Computed values

Compound; Symmetry; System; Functional; Remark; Highest optical phonon frequency at Γ [cm-1]; observed
hexagonal Hg3Pt2Sr; P6/mmm; +2.25% shear strain between [0001] and [11-20]; PBEsol; without LO-TO splitting; 175; -
trigonal InNi2PdSb; P3m1; at 2.5 GPa; MACE-MPA-0 (machine-learned potential); without LO-TO splitting; 250; -
Ta5Cr; C2/m; +2% uniaxial strain along [001]; PET-OMat-S (machine-learned potential); without LO-TO splitting; 213; -
triclinic InAgCl3Br; P1; -; PBEsol; without LO-TO splitting; 307; -
NiB; Cmcm; -; PBEsol; without LO-TO splitting; 791; -
orthorhombic Ga; Cmcm; at 3 GPa; PBEsol; without LO-TO splitting; 205; Ga (Cmce) at ambient pressure: highest zone-centre phonon = 246 cm⁻¹ (Raman scattering)
monoclinic Sn2Ge2S3Se; Cm; -1% biaxial strain in the (001) plane; r2SCAN; "doubtful: it relaxed to a cell whose proportions differ from the given one's by over 8%; without LO-TO splitting"; 249; -
MoP; P-6m2; -2% biaxial strain in the (11-20) plane; HISS; without LO-TO splitting; 458; unstrained MoP (P-6m2): highest zone-centre phonon = 409 cm⁻¹ (single crystal, Raman at room temperature)
AlBP2; R3m; -; PBEsol; without LO-TO splitting; 707; -
tetragonal SnGa2MgN4; I-42m; -; PET-OMAD-S (machine-learned potential); without LO-TO splitting; 641; -
orthorhombic In3Ni3Rh3ScY2; Imm2; +0.5% biaxial strain in the (010) plane; r2SCAN; without LO-TO splitting; 232; -
monoclinic Al2GaInSb3As; Cm; -; PBEsol; without LO-TO splitting; 327; -
tetragonal Ga2ZnY; P4/mmm; -; HSE06; without LO-TO splitting; 212; -
hexagonal CoB; P6_3/mmc; -; r2SCAN; without LO-TO splitting; 757; -
orthorhombic NaBO2; Cmc2_1; +3% uniaxial strain along [010]; PBEsol; without LO-TO splitting; 1435; -
SnGe3Se4; Pm; -; LDA; without LO-TO splitting; 215; -